Computed values

ordered Sr0.75Ca0.25Se (No. 65), -1.6% biaxial strain in the (001) plane; PET-OMAD-S+D3(BJ) (machine-learned potential) (remark: without LO-TO splitting); highest zone-center phonon frequency 208 cm-1
Ge5SiN8 (Pm), +2% uniaxial strain along [001], other dimensions held; PBE; uniaxial stress, positive in tension 5.901 GPa
rocksalt indium nitride; AM05 (remark: doubtful); density of states within about 0.2 eV of the Fermi level 0.011 states/eV per atom
Cu3Co3V2 (No. 12), -3% uniaxial strain along [001]; PBE; volume 11.5 Å³/atom
Sn2Al2Ba3 (No. 71); r2SCAN; longest distance from Al to its first shell of neighbours 2.768 Å
ordered AlP0.25Sb0.75 (No. 25), +1% biaxial strain in the (001) plane; PBEsol; energy relative to the unstrained cell 1.414 meV/atom; mean in-plane stress, positive in tension 0.856 GPa
InScLa2O6 (No. 225); PBEsol (remark: doubtful); hole mass (harmonic mean over directions) 0.787 m_e
CrWTaC (No. 164); PBE; volume 13.1 Å³/atom
ordered Sn0.2Si0.8C (No. 119), -1.5% biaxial strain in the (100) plane; LDA (remark: doubtful); hole mass (harmonic mean over directions) 0.556 m_e
Cd3Se2Te (No. 156), +3% biaxial strain in the (0001) plane, other dimensions held; PBEsol (remark: doubtful: the gap is so narrow that the bands may be crossed or inverted); calculated smallest direct gap 0.087 eV
paraelectric lithium tantalate; r2SCAN; volume 10.6 Å³/atom; vs experimental value: LiTaO3 (R3c): volume 10.56 Å³/atom (diffraction)
RuZrN2 (No. 123); HSE06; calculated band gap 0.00 eV
WMoS4 (P-3m1), +1.5% biaxial strain in the (0001) plane; PBE+D3(BJ); strain normal to the (0001) plane -0.492 %
ordered Ge0.7Si0.3 (No. 160); PET-OMat-S (machine-learned potential); formation energy 0.02 eV/atom
ordered Hf0.5Ti0.5S2 (No. 164), +2% biaxial strain in the (0001) plane; r2SCAN+D3(BJ); lowest optical phonon at the zone centre (negative if imaginary) 28.99 cm⁻¹
ordered W0.5Mo0.5Se2 (No. 187), +1.6% biaxial strain in the (0001) plane, other dimensions held; GFN1-xTB (tight binding); mean electron effective mass 0.96 m_e
ZrPb2GeN4 (No. 8), -2% biaxial strain in the (100) plane; PET-MAD-S 1.6 (machine-learned potential); volume 16.1 Å³/atom
vanadium dioxide(B) (No. 12); PBE; lattice constant a 12.02 Å; lattice constant b 3.722 Å; lattice constant c 6.428 Å; density 4.005 g/cm³; mean distance to the nearest neighbour 1.816 Å; β of the conventional cell 107.0 °; vs experimental value: a = 12.03, b = 3.69, c = 6.42 Å (powder, on the paper's own axes), density 4.05 g/cm³ (VO2(B))
NiRu (No. 156); PBEsol; density of states within about 0.2 eV of the Fermi level 1.302 states/eV per atom
GaPtOsMn (No. 216); PET-OMat-S (machine-learned potential) (remark: not the ground state); volume 14.4 Å³/atom
zirconium silicate (No. 216); PBE; volume 23.7 Å³/atom; vs experimental value: ZrSiO4 (I41/amd): volume 10.94 Å³/atom (diffraction)
TiTaO4 (No. 65); MACE-MPA-0 (machine-learned potential); volume 11.4 Å³/atom
molybdenum trioxide (No. 221); PET-MAD-S 1.6 (machine-learned potential); lowest optical phonon at the zone centre (negative if imaginary) -342.9 cm⁻¹
B3Al2Sb5 (No. 44); r2SCAN+rVV10; calculated band gap 0.21 eV